{"formula": "CdN4", "sg": "C2/m, No. 12", "xc": "DFT-LDA", "volume [Å3/atom]": 10.5}
{"formula": "WMoSiN", "sg": "Pmm2, No. 25", "case": "+1% uniaxial strain along [010]", "xc": "GGA-PBEsol", "volume [Å3/atom]": 12.7}
{"formula": "Ga5BP6", "sg": "Cm", "xc": "r²SCAN", "volume [Å3/atom]": 18.6}
{"formula": "In2B3NAs4", "sg": "R3m, No. 160", "xc": "r²SCAN+rVV10", "volume [Å3/atom]": 16.2}
{"formula": "cubic rubidium germanium iodide", "case": "at 2 GPa", "xc": "DFT-LDA", "volume [Å3/atom]": 35.6, "expt.": "RbGeI3 (Pm-3m) at ambient pressure: volume = 43.07 Å³/atom (diffraction)"}
{"formula": "palladium (Pd)", "xc": "EAM (force field)", "volume [Å3/atom]": 14.7, "expt.": "volume = 14.75 Å³/atom (diffraction)"}
{"formula": "NaLaZr2O6", "sg": "Imm2", "xc": "SevenNet-l3i5 (machine-learned potential)", "volume [Å3/atom]": 13.9}
{"formula": "NbRh", "sg": "Pmma, No. 51", "case": "+2% uniaxial strain along [010]", "xc": "GGA-PBEsol", "volume [Å3/atom]": 15.5, "expt.": "unstrained NbRh (Pmma): volume = 15.25 Å³/atom (diffraction)"}
{"formula": "Sr2CuCoO6", "sg": "P4/mmm, No. 123", "case": "+1% uniaxial strain along [100]", "xc": "GGA-PBEsol", "volume [Å3/atom]": 11.1}
{"formula": "NaLaPd10", "sg": "P6/mmm, No. 191", "xc": "SevenNet-l3i5 (machine-learned potential)", "volume [Å3/atom]": 18.7}
{"formula": "pyrochlore yttrium pyrogermanate", "sg": "Fd-3m, No. 227", "case": "-1.2% uniaxial strain along [111]", "xc": "GGA-PBE", "volume [Å3/atom]": 11.4, "expt.": "unstrained Y2Ge2O7 (P41212): volume = 13.02 Å³/atom (diffraction)"}
{"formula": "LaCu2Sn2", "sg": "P4/nmm, No. 129", "case": "+4.5% uniaxial strain along [001]", "xc": "PET-MAD-S 1.6 (machine-learned potential)", "volume [Å3/atom]": 21.6, "expt.": "unstrained LaCu2Sn2 (P4/nmm): volume = 20.94 Å³/atom (diffraction)"}